DFT results

Formula	Space group	System	measured	Method	Remark	Result
Pd6CuAu2Zn3	Cmmm	-	-	DFT (r2SCAN)	-	lowest optical phonon at the zone centre (negative if imaginary) 70.57 cm⁻¹
Li2TlAsS4	I-42m	-	-	DD-r²SCANH	-	calculated band gap 2.61 eV
SrRhSi	P4/nmm	-	-	r²SCAN+SOC	-	density of states within about 0.2 eV of the Fermi level 0.472 states/eV per atom
LaFBrI	R3m	-	-	PET-MAD-S 1.6+D3(BJ) (machine-learned potential)	without LO-TO splitting	highest zone-center phonon 280 cm-1
Co2ZrGe2	I4/mmm	-	-	hybrid DFT (HSE06)	-	volume 14.2 Å³/atom
Ni8AgAu	P2/m	-	-	DFT-PBEsol	-	density of states within about 0.2 eV of the Fermi level 1.515 states/eV per atom; spin polarisation near the Fermi level -75.50 %; largest spin moment on one atom 0.693 μB
Si3Ge2Sn	I-4m2	-	-	GFN1-xTB (tight binding)	without LO-TO splitting	highest zone-center phonon 418 cm-1
AgHg2GaS4	I-42m	under biaxial strain of -1% in the (001) plane	-	hybrid DFT (HSE06)	-	volume 23.7 Å³/atom
Mg4SnGeO8	P3m1	-	-	DFT (r2SCAN)	-	density 4.288 g/cm³; mean distance to the nearest neighbour 1.902 Å; lattice constant a 6.044 Å; lattice constant c 5.100 Å; mean distance from the Sn site to its 4 nearest neighbours 1.953 Å
BaSrScNbO6	Cm	under biaxial strain of +0.5% in the (001) plane	-	evGW@r²SCAN	-	calculated band gap 5.27 eV
BaSrZnO2Br2	Cm	-	-	MACE-MPA-0 (machine-learned potential)	-	elastic Debye temperature 207.4 K
Mn2FeSn3	Cmmm	-	-	DFT (r2SCAN)	doubtful	bulk modulus 52 GPa
SnSi6C	P-42m	under biaxial strain of -1.2% in the (001) plane	-	DFT (r2SCAN)	-	energy relative to the unstrained cell 3.243 meV/atom; mean in-plane stress, positive in tension -2.339 GPa
Ag2CdSiS2Se2	Fmm2	-	-	DFT (LDA)	doubtful: it includes the strain energy of another functional's geometry	formation energy -0.37 eV/atom
Mg2AuCu	Fm-3m	-	-	r²SCAN+SOC	-	density of states within about 0.2 eV of the Fermi level 0.265 states/eV per atom; mean Fermi velocity 12.18 10⁵ m/s
V2Sn	I4/mmm	under biaxial strain of +2% in the (100) plane	-	DFT-PBEsol	-	density of states within about 0.2 eV of the Fermi level 0.646 states/eV per atom; mean Fermi velocity 3.364 10⁵ m/s; energy relative to the unstrained cell 9.281 meV/atom; mean in-plane stress, positive in tension 4.818 GPa
CaTiN2	R-3m	-	CaTiN2 (Pmmn): volume = 13.41 Å³/atom (293 K, diffraction)	PET-OMAD-S (machine-learned potential)	-	volume 11.3 Å³/atom
hexagonal indium mononitride	-	-	a = 3.548, c = 5.703 Å, density = 6.88 g/cm³ (wurtzite, 300 K)	DFT (r2SCAN)	-	lattice constant a 3.551 Å; lattice constant c 5.728 Å; density 6.839 g/cm³; mean distance to the nearest neighbour 2.163 Å; shortest distance from N to its first shell of neighbours 2.163 Å; longest distance from N to its first shell of neighbours 2.173 Å
Mo2Pd5Ir	Amm2	[100]–[001] shear strain: +3.38%	-	DFT (LDA)	-	density of states within about 0.2 eV of the Fermi level 0.775 states/eV per atom; energy relative to the unstrained cell 4.341 meV/atom; shear stress 2.934 GPa
Cu2HgGeS2Te2	Fmm2	under biaxial strain of +1.6% in the (010) plane	-	DFT (r2SCAN)	-	lattice constant a 8.417 Å; lattice constant b 8.249 Å; lattice constant c 11.38 Å; density 6.048 g/cm³; mean distance to the nearest neighbour 2.441 Å; shortest distance from Cu to its first shell of neighbours 2.331 Å
K	Im-3m	+2% biaxial strain in the (001) plane, other dimensions held	unstrained K (Im-3m): resistivity = 7.19 μΩ cm (electrical conductivity)	DFT (r2SCAN)	-	resistivity at 300 K 4.4 μΩ cm
PdZn2	P4/mmm	-	-	rSCAN	-	calculated band gap 0.00 eV
GdTi2Mn3	P4/mmm	-	-	DFT (r2SCAN)	not the ground state; doubtful	elastic constant C13 43.75 GPa; elastic constant C33 125.2 GPa; elastic constant C44 35.67 GPa; largest spin moment on one atom 7.123 μB; Poisson's ratio (Hill average) 0.265; longitudinal speed of sound in a polycrystal 4.162 km/s
Hf2Ru3Sn	P-3m1	-	-	rev-vdW-DF2	doubtful: it includes the strain energy of another functional's geometry	formation energy -0.69 eV/atom